{"formula": "Y6As2SbBi3", "sg": "C2/m", "case": "under 4 GPa", "xc": "DFT-PBEsol", "volume [Å³/atom]": 26.3}
{"formula": "indium trifluoride", "sg": "R-3c", "case": "-2% (0001) biaxial strain", "xc": "MACE-MPA-0+D3(BJ) (machine-learned potential)", "volume [Å³/atom]": 14.9, "observed": "unstrained InF3 (R-3c): volume = 15.19 Å³/atom (diffraction)"}
{"formula": "MgSiBi2", "sg": "P4/mmm", "xc": "PET-OMat-S (machine-learned potential)", "volume [Å³/atom]": 25.8}
{"formula": "PbCdSn2Te4", "sg": "I4/mmm", "xc": "AM05", "volume [Å³/atom]": 31.2}
{"formula": "HgCd3Se2Te2", "sg": "P3m1", "xc": "WC", "volume [Å³/atom]": 31.1}
{"formula": "W3MoSi8", "sg": "Cmmm", "xc": "DFT-PBEsol", "volume [Å³/atom]": 13.4}
{"formula": "Fe5Co4Pt", "sg": "P4/mmm", "case": "+3.6% [001] uniaxial strain", "xc": "EAM (force field)", "remark": "doubtful: it relaxed to a cell whose proportions differ from the given one's by over 8%", "volume [Å³/atom]": 11.5}
{"formula": "Si2GeC3", "sg": "Cm", "xc": "DFT-PBEsol", "volume [Å³/atom]": 10.9}
{"formula": "cinnabar (mercury(II) sulfide)", "sg": "P3221", "xc": "rev-vdW-DF2", "volume [Å³/atom]": 24.2, "observed": "volume = 23.55 Å³/atom (diffraction)"}
{"formula": "SiS2", "sg": "P6322", "xc": "r2SCAN+D3(BJ)", "volume [Å³/atom]": 27.7, "observed": "SiS2 (I-42d): volume = 21.34 Å³/atom (diffraction)"}
{"formula": "Ga3Al2P4As", "sg": "R3m", "xc": "DFT-PBEsol", "volume [Å³/atom]": 20.7}
{"formula": "Pt2CuGa", "sg": "P4/mmm", "xc": "DFT-PBEsol", "volume [Å³/atom]": 13.8}
{"formula": "Cd2Zn5Te7", "sg": "R3m", "xc": "DFT-PBEsol", "volume [Å³/atom]": 29.7}
{"formula": "Cs3Rb2CuSbP", "sg": "R3m", "xc": "DFT-PBEsol", "volume [Å³/atom]": 37.0}
{"formula": "MgAgHg2Te4", "sg": "Ama2", "xc": "PET-MAD-S 1.6 (machine-learned potential)", "volume [Å³/atom]": 33.9}
{"formula": "Ni2AgSn", "sg": "F-43m", "xc": "DFT-PBEsol", "volume [Å³/atom]": 14.3}
{"formula": "In2AlGa2P4As", "sg": "Cm", "case": "-2.4% uniaxial strain along [100]", "xc": "DFT (r2SCAN)", "volume [Å³/atom]": 22.5}
{"formula": "Rh4Ru5", "sg": "I4/mmm", "xc": "PET-OMat-S (machine-learned potential)", "volume [Å³/atom]": 13.9}
{"formula": "V3Al", "sg": "P63/mmc", "xc": "MACE-MPA-0 (machine-learned potential)", "volume [Å³/atom]": 14.0}
{"formula": "oxygen", "sg": "P42/mnm", "xc": "r2SCAN+D3(BJ)", "volume [Å³/atom]": 16.7}
{"formula": "HfZr3O8", "sg": "I-42m", "case": "+1.5% (100) biaxial strain", "xc": "PET-OMat-S (machine-learned potential)", "volume [Å³/atom]": 11.8}
{"formula": "Ti4GaC3 MAX phase", "case": "-2% (0001) biaxial strain", "xc": "PET-OMAD-S (machine-learned potential)", "volume [Å³/atom]": 11.3}
{"formula": "NaNiF3", "sg": "Pm-3m", "xc": "DFT-PBEsol", "volume [Å³/atom]": 12.0, "observed": "NaNiF3 (Pnma): volume = 11.42 Å³/atom (293 K, diffraction)"}
{"formula": "Ga3AlBAs5", "sg": "R3m", "xc": "DFT (r2SCAN)", "volume [Å³/atom]": 21.0}